Calculated properties

orthorhombic rhodium ruthenium oxide (RhRuO4) in Cmmm was studied in DFT (r2SCAN), where its mean atomic volume equals 10.4 Å^3/atom.
hexagonal zinc indium gallium oxide (Zn2InGaO5) in P63/mmc was studied in DFT (r2SCAN), where its mean atomic volume equals 11.7 Å^3/atom.
Within DFT (r2SCAN), tetragonal magnesium zirconium fluoride (MgZrF6) in P42/m is found to have a mean atomic volume of 11.1 Å^3/atom.
MgCoF6 in R-3 was studied in r²SCAN+U, where its mean atomic volume equals 11.2 Å^3/atom.
hexagonal lutetium palladium phosphide (LuPdP) in P-62m was studied in DFT (r2SCAN), where its mean atomic volume equals 17.1 Å^3/atom.
Within DFT (PBE), Zr2Os3Si in P63/mmc (no spin) is found to have a mean atomic volume of 16.4 Å^3/atom.
Within r²SCAN+rVV10, tetragonal rubidium sodium tantalum sulfide (Rb2NaTaS4) in I-42m is found to have a mean atomic volume of 28.1 Å^3/atom.
Within DFT (r2SCAN), trigonal PrMn2As3O12 in P3 is found to have a mean atomic volume of 11.2 Å^3/atom.
Within DFT (r2SCAN), tetragonal La-Pt-In compound LaPtIn4 in P4/mmm is found to have a mean atomic volume of 24.0 Å^3/atom.
Within DFT (r2SCAN), orthorhombic cesium yttrium zinc fluoride (CsYZnF6) in Imma is found to have a mean atomic volume of 18.6 Å^3/atom.
Ba4CuO5 in Immm was studied in DFT (r2SCAN), where its mean atomic volume equals 18.7 Å^3/atom.
Within r²SCAN+rVV10, trigonal Ca3SbBr6 in P-3m1 is found to have a mean atomic volume of 32.6 Å^3/atom.
orthorhombic manganese iron oxide (MnFe3O5) in Cmcm was studied in r²SCAN+U, where its mean atomic volume equals 10.2 Å^3/atom.
Within DFT (PBEsol), trigonal scandium titanium telluride (ScTiTe2) in P-3m1 is found to have a mean atomic volume of 22.3 Å^3/atom.
Within DFT (r2SCAN), trigonal lithium iron sulfide (LiFeS2) in P3m1 is found to have a mean atomic volume of 19.9 Å^3/atom.
AgHg2InSe4 in I-42m was studied in r²SCAN+rVV10, where its mean atomic volume equals 28.3 Å^3/atom.
Within DFT (PBE), orthorhombic Fe-Co compound Fe3Co2 in Pnma is found to have a mean atomic volume of 11.5 Å^3/atom.
Within r²SCAN+U, tetragonal NaFeI2F2 in I4122 is found to have a mean atomic volume of 24.6 Å^3/atom.
cubic perovskite CsCaF3 was studied in hybrid DFT (HSE06), where its mean atomic volume equals 18.8 Å^3/atom.
tetragonal cobalt chromium nitride (CoCrN2) in P-4m2 was studied in DFT (r2SCAN), where its mean atomic volume equals 10.3 Å^3/atom.
Within r²SCAN+rVV10, tetragonal Cs-Au-Bi compound Cs5AuBi2 in I4/mcm is found to have a mean atomic volume of 49.5 Å^3/atom.
tetragonal Mn2SbO6 in P42/mnm was studied in DFT (PBE), where its mean atomic volume equals 10.7 Å^3/atom.
Within r²SCAN+rVV10, monoclinic lutetium silver telluride (LuAgTe2) in P2/m is found to have a mean atomic volume of 30.3 Å^3/atom.
tetragonal CaVHO2 in I4/mcm was studied in hybrid DFT (HSE06), where its mean atomic volume equals 10.6 Å^3/atom.
monoclinic Rb2MoO4 was studied in r²SCAN+rVV10, where its mean atomic volume equals 19.6 Å^3/atom. Experimentally, Rb2MoO4 (C2/m) has a volume of 20.24 Å³/atom (diffraction).
rhombohedral iron chromium oxide (Fe3CrO6) in R-3 was studied in r²SCAN+U, where its mean atomic volume equals 10.0 Å^3/atom.
hexagonal rhenium manganese boride (ReMnB4) in P-6m2 was studied in DFT (PBE), where its mean atomic volume equals 8.5 Å^3/atom.
rhombohedral silver uranium fluoride (AgUF6) in R-3 was studied in r²SCAN+U, where its mean atomic volume equals 17.7 Å^3/atom.
orthorhombic Mn2O3(OH) in Pmn21 was studied in r²SCAN+rVV10, where its mean atomic volume equals 9.1 Å^3/atom.
monoclinic rubidium thallium sulfide (RbTl5S3) in Cm was studied in r²SCAN+rVV10, where its mean atomic volume equals 30.5 Å^3/atom.
monoclinic Ba2MgSi2O7 was studied in hybrid DFT (HSE06), where its mean atomic volume equals 15.0 Å^3/atom.
Within DFT (PBE), orthorhombic Mo5Si2P in Fmmm is found to have a mean atomic volume of 14.2 Å^3/atom.